formula	symmetry	theory	average volume per atom [Å3/atom]	experimental value
alpha-Ag₃VO₄	-	r2SCAN	14.4	volume 14.55 Å³/atom (153 K, diffraction)
ScHf₄C₅	R3̄m, No. 166	r2SCAN	12.6	-